r²SCAN+D4 gives (HPOF2)(PF3) (P21/m) an average volume per atom of 14.8 Å3/atom. r2SCAN meta-GGA gives YCuGe (P6₃/mmc, hexagonal) an average volume per atom of 19.1 Å3/atom. HSE06 hybrid DFT gives Sm₄Ni₃WO₁₂ (P-1, triclinic) an average volume per atom of 11.9 Å3/atom. r2SCAN meta-GGA predicts that TiTaBe2B2 (P63/mmc) has an average volume per atom of 9.8 Å3/atom. r2SCAN meta-GGA gives CsMnAu₄Ga₃ (P1, triclinic) an average volume per atom of 22.4 Å3/atom. r²SCAN+rVV10 gives Ti₂OCl (P-3m1, trigonal) an average volume per atom of 14.2 Å3/atom. GGA-PBEsol predicts that Li3SbS4 (Pmn21) has an average volume per atom of 21.5 Å3/atom. r2SCAN meta-GGA predicts that K₂ThCl₆ (I4/mmm, tetragonal) has an average volume per atom of 34.2 Å3/atom. r2SCAN meta-GGA gives CsAgF6 (R-3) an average volume per atom of 17.5 Å3/atom. r²SCAN+rVV10 predicts that Y₃O₄Br (Cmcm, orthorhombic) has an average volume per atom of 17.1 Å3/atom. r2SCAN meta-GGA predicts that U₂NSe₂ (Pmmn, orthorhombic) has an average volume per atom of 22.2 Å3/atom. r2SCAN meta-GGA predicts that Sr₃V₂H₂O₅ (I4/mmm, tetragonal) has an average volume per atom of 13.3 Å3/atom. r2SCAN meta-GGA predicts that NaRhGeO₄ (Pmmn, orthorhombic) has an average volume per atom of 12.1 Å3/atom. r2SCAN meta-GGA gives CaGd2B6C3 (R-3m) an average volume per atom of 11.7 Å3/atom. r2SCAN meta-GGA predicts that Sc₃Au₄Zn₂ (Amm2, orthorhombic) has an average volume per atom of 18.4 Å3/atom. r²SCAN+U gives FeOCl (Pca2₁, orthorhombic) an average volume per atom of 21.4 Å3/atom. When FeOCl (Pmmn) is measured, the volume is 16.47 Å³/atom (diffraction). r2SCAN meta-GGA predicts that TaN (I4₁md, tetragonal) (no spin) has an average volume per atom of 10.8 Å3/atom. In experiments on TaN (P6/mmm), the volume is 11.31 Å³/atom (diffraction). r²SCAN+rVV10 predicts that Cs3NiO4 (I-42m) has an average volume per atom of 23.3 Å3/atom. r2SCAN meta-GGA predicts that Cs2Ni(PO4)(OH) (P21) has an average volume per atom of 17.5 Å3/atom. r2SCAN meta-GGA gives MoPd₂ (Immm, orthorhombic) an average volume per atom of 14.8 Å3/atom. r2SCAN meta-GGA gives MnMo₂O₇ (R-3, rhombohedral) an average volume per atom of 19.2 Å3/atom. r²SCAN+U gives CsScCl₃ (P6₃/mmc, hexagonal) an average volume per atom of 29.0 Å3/atom. Experimentally, it has a volume of 28.28 Å³/atom (diffraction). GGA-PBE predicts that BaZnSbH (P4/nmm, tetragonal) has an average volume per atom of 24.1 Å3/atom. r²SCAN+D4 predicts that PtTeCl (P2₁/c, monoclinic) has an average volume per atom of 25.1 Å3/atom.